Simulation summary

Calculations on CoNiB (Ima2) (-0.8% biaxial strain in the (001) plane) with PBEsol yield an average volume per atom of 8.3 Å3/atom. With PET-OMat-S (machine-learned potential), we obtain for trigonal C$_{5}$Si$_{5}$SnTa (P3, No. 143) a C$_{44}$ of 91.61 GPa, a Poisson's ratio ν$_{H}$ in the Hill approximation of 0.256, a polycrystalline longitudinal elastic wave velocity v$_{l}$ of 7.273 km/s, an aggregate shear-wave velocity V$_{S}$ of 4.165 km/s and a Debye temperature Θ$_{D}$ from the average sound velocity of 595.8 K. Calculations on monoclinic GeO$_{8}$SiTi$_{2}$ (C2/m, No. 12) with PBEsol yield a theoretical lowest direct band-gap energy E$_{dir}$ of 1.127 eV. Calculations on orthorhombic MoO$_{5}$Zr (Pmn2$_{1}$, No. 31) with PBEsol yield an average volume per atom of 14.3 Å3/atom. With PBE, we obtain for BaSrHf2O6 (Pmm2) (+3.6% uniaxial strain along [001], other dimensions held) an axial stress under uniaxial loading (tensile positive) of 7.936 GPa. Calculations on AlIn2GaAs4 (P-42m) (+0.8% uniaxial strain along [001]) with PBEsol (remark: without LO-TO splitting) yield an ω$_{max}$(Γ) of 334 cm⁻¹. Calculations on monoclinic CdMnSe$_{2}$ (Cm, No. 8) (under biaxial strain of -1.6% in the (010) plane) with PBEsol yield a hole conductivity effective mass (directional harmonic mean) of 0.582 m_0, a largest atomic spin magnetic moment of 4.123 μ_B, a strain energy per atom of 2.575 meV per atom and a mean in-plane stress (negative in compression) of -0.951 GPa. Calculations on tetragonal Ba$_{2}$O$_{6}$SnZr (P4/mmm, No. 123) (under biaxial strain of +3.6% in the (110) plane) with PBEsol (remark: without LO-TO splitting) yield an ω$_{max}$(Γ) of 748 cm⁻¹. With r2SCAN, we obtain for orthorhombic MoN$_{6}$W$_{5}$ (Imm2, No. 44) (under biaxial strain of +1.5% in the (001) plane) an average volume per atom of 10.6 Å3/atom. With PBEsol, we obtain for Ta5Nb (P2/m) (remark: without LO-TO splitting) an ω$_{max}$(Γ) of 174 cm⁻¹. Calculations on rock-salt KBr (Fm-3m) with GW (G0W0@PBE) yield a theoretical band gap of 6.96 eV. In experiments on it, the band gap is 7.4 eV. With PET-OMAD-S (machine-learned potential), we obtain for cubic Ge$_{5}$Si$_{3}$ (P$\bar{4}$3m, No. 215) a bulk modulus B$_{0}$ of 72 GPa. With r2SCAN, we obtain for tetragonal Al$_{2}$As$_{2}$InP (I$\bar{4}$m2, No. 119) (at p = 2 GPa) a conduction-band effective mass of 0.33 m_0. With PET-OMat-S (machine-learned potential), we obtain for tetragonal Co$_{3}$Fe$_{4}$Pd (P4/mmm, No. 123) a ΔH$_{f}$ of 0.01 eV atom⁻¹. With GW (G0W0@PBE), we obtain for wurtzite ZnTe (P63mc) a theoretical lowest direct band-gap energy E$_{dir}$ of 2.276 eV. Measurements on ZnTe (P63mc) find a band gap of 2.3 eV (nanostructure, micro-photoluminescence of single nanowires at room temperature). With r2SCAN+SOC, we obtain for CuAu-type BiNa an electronic density of states near the Fermi level (within about 0.2 eV) of 0.316 states/eV per atom, a modulus of rigidity (Hill average) of 12.25 GPa, a Hill Young's modulus E$_{H}$ of 32.15 GPa, a C$_{11}$ of 51.30 GPa, a C$_{12}$ of 22.30 GPa and a C$_{13}$ of 14.87 GPa.